Computed values

monoclinic Sr₂GeO₃ in P2₁/c by PET-MAD, harmonic, on a structure that the potential relaxed and DFT didn't -> lowest optical phonon at Γ (negative if imaginary) by a learned potential 53 cm⁻¹, highest phonon at Γ without the LO shift by a learned potential 670 cm⁻¹, lowest phonon among the waves that double the cell (negative if imaginary) by a learned potential 34 cm⁻¹, most imaginary phonon (negative, or 0 if there is none) by a learned potential 0 cm⁻¹, top of the phonon spectrum by a learned potential 673 cm⁻¹, mean phonon frequency by a learned potential 262 cm⁻¹
hexagonal ScZrFe₃Ge in P6₃mc by DFT-r2SCAN -> shear modulus 83 GPa, Young's modulus 204 GPa
orthorhombic Ba₂WS₅ in Pnma by DFT-r2SCAN -> net magnetic moment 0.00 μB/atom
rhombohedral Sr₃InRuO₆ in R3̄c by DFT-r2SCAN -> formation energy -2.35 eV/atom
cubic Ni₃SnN in Pm3̄m, (210) face, no spin by DFT-r2SCAN -> surface energy 0.79 J/m2
Tc2SBr2Cl4 in C2/m, (001) surface by r²SCAN+rVV10 -> work function 6.66 eV
K₂V₃O₈ fresnoite by DFT-HSE06 -> largest atomic moment 0.67 μB, magnetisation 0.05 T, lead of parallel spins over the best other order 0.0 meV per magnetic atom; vs measured: ordered moment 0.72 μB (single crystal, for V, 1.6 K, single-crystal neutron diffraction)
triclinic Cr₄Si₃ in P1̄ by DFT-r2SCAN -> formation energy -0.18 eV/atom
Ni8Be3AlSi4 in R3, (10-14) surface, no spin by DFT-r2SCAN -> surface energy 2.21 J/m2
tetragonal ScOsO₄ in I4₁md by DFT-HSE06 -> mean altermagnetic splitting in HSE06 0.156 eV
CrSn3P4 in P1 by r²SCAN+rVV10 -> largest atomic moment 1.76 μB, magnetisation 0.02 T, size of the spin polarisation at Fermi level 12 %
monoclinic SrCeBiAuO₆ in Pm by DFT-r2SCAN -> volume 14.9 Å³/atom